L12 ScAl<sub>3</sub> (Pm-3m) by DFT-LDA → density of states within about 0.2 eV of the Fermi level 0.318 states/eV per atom, mean Fermi velocity 7.453 10⁵ m/s
Ga-I by GGA-PBEsol → lowest optical phonon at the zone centre (negative if imaginary) 63.46 cm⁻¹, electron-phonon coupling constant λ 0.439, electrons' mean free path at 300 K 12.76 nm [experimental value: electron–phonon coupling constant = 0.42 (by McMillan's formula, from superconducting Tc)]
B2 ScAg (Pm-3m) by GGA-PBEsol → bulk modulus 92 GPa
wurtzite ZnTe (P6<sub>3</sub>mc), +0.8% uniaxial strain along [0001] by DFT-LDA → energy relative to the unstrained cell 0.514 meV/atom, uniaxial stress, positive in tension 0.752 GPa
AlB2-type MgB<sub>2</sub>, -2.4% biaxial strain in the (11-20) plane, other dimensions held by r²SCAN (remark: without LO-TO splitting) → highest zone-center phonon frequency 733 cm⁻¹
CaMg<sub>2</sub>P<sub>2</sub> (P-3m1) by GGA-PBEsol → lowest optical phonon at the zone centre (negative if imaginary) 164.9 cm⁻¹, mean electronic relative permittivity 8.169, mean lattice thermal conductivity at 300 K 7.505 W/(m K), lattice thermal conductivity across the c axis at 300 K 7.553 W/(m K), lattice thermal conductivity along the c axis at 300 K 7.407 W/(m K), mean lattice thermal conductivity at 300 K with a single isotope of each element 7.687 W/(m K)
ZnSe by GGA-PBE → bulk modulus 57 GPa [experimental value: bulk modulus = 59.5 GPa (cubic, single crystal, 298 K, from single-crystal elastic constants at constant E)]
NaNO2 (Imm2) by DFT-LDA (remark: doubtful) → hole mass (harmonic mean over directions) 8.297 m_e
LaScO<sub>3</sub> (P-6m2) by MS2 → volume 18.6 Å³ per atom [experimental value: LaScO3 (Pnma): volume = 13.31 Å³/atom (diffraction)]
CrMo<sub>3</sub> (Fm-3m) by GGA-PBEsol → longitudinal speed of sound in a polycrystal 6.691 km/s, transverse speed of sound in a polycrystal 3.537 km/s, elastic Debye temperature 484.3 K
InGaN<sub>2</sub> (R3m), +1.5% uniaxial strain along [0001] by GGA-PBEsol → elastic Debye temperature 458.9 K
TaWMoAs<sub>3</sub> (P3m1), on the lattice of TaWMoP3 by GGA-PBEsol → resistivity at 300 K 16.1 μΩ cm
NaSbF<sub>6</sub> (Fm-3m), +1.5% uniaxial strain along [111] by TPSS (remark: doubtful) → hole mass (harmonic mean over directions) 5.687 m_e
BaAlSiH (P3m1) by r²SCAN → volume 21.2 Å³ per atom
cubic ReO3 (Pm-3m), +2.4% biaxial strain in the (001) plane, other dimensions held by PET-OMat-S (machine-learned potential) → energy relative to the unstrained cell 28.91 meV/atom, mean in-plane stress, positive in tension 13.33 GPa
Pt<sub>2</sub>Ga<sub>3</sub> (P-3m1), +1.5% biaxial strain in the (0001) plane by PBE+SOC → density of states within about 0.2 eV of the Fermi level 0.222 states/eV per atom
VWCS (R3m) by GGA-PBEsol → lowest optical phonon at the zone centre (negative if imaginary) 169.1 cm⁻¹
fluorite-type SrCl<sub>2</sub>, at 4.5 GPa by revPBE+D3 → volume 26.7 Å³ per atom [experimental value: SrCl2 (Fm-3m) at ambient pressure: volume = 28.23 Å³/atom (diffraction)]
CuPt-type InGaP<sub>2</sub> by GGA-PBEsol → shear modulus (Hill average) 39.96 GPa, Young's modulus (Hill average) 101.5 GPa, elastic constant C11 131.1 GPa, elastic constant C12 45.12 GPa, elastic constant C13 39.72 GPa
InP by r²SCAN → mean electron effective mass 0.07 electron masses [experimental value: electron mass = 0.079 m_e (298 K, density-of-states)]
δ-TiH<sub>2</sub> (Fm-3m), at 1.5 GPa by r²SCAN → lattice constant a 4.395 Å, density 3.903 g/cm³, mean distance to the nearest neighbour 1.903 Å, shortest distance from Ti to its first shell of neighbours 1.903 Å, longest distance from Ti to its first shell of neighbours 1.903 Å, change in volume -0.992 % [experimental value: TiH2 (Fm-3m) at ambient pressure: a = 4.454 Å (high-temperature form, above 37 C); TiH2 (fcc, Fm-3m) at ambient pressure: density = 3.752 g/cm³]
CaC2-type LaC<sub>2</sub> by GGA-PBEsol → density of states within about 0.2 eV of the Fermi level 0.335 states/eV per atom, mean Fermi velocity 7.360 10⁵ m/s, Drude plasma energy (mean over directions) 5.779 eV, Drude plasma energy (in the basal plane) 5.358 eV, Drude plasma energy (along c) 6.540 eV, resistivity times mean free path, ρλ (mean over directions) 12.20 10⁻¹⁶ Ω m²
BV2 (P-3m1) by r²SCAN → resistivity times mean free path, ρλ (in the basal plane) 7.417 10⁻¹⁶ Ω m², resistivity times mean free path, ρλ (along c) 16.04 10⁻¹⁶ Ω m²
GaAlN<sub>2</sub> (R-3m) by GGA-PBEsol → volume 8.9 Å³ per atom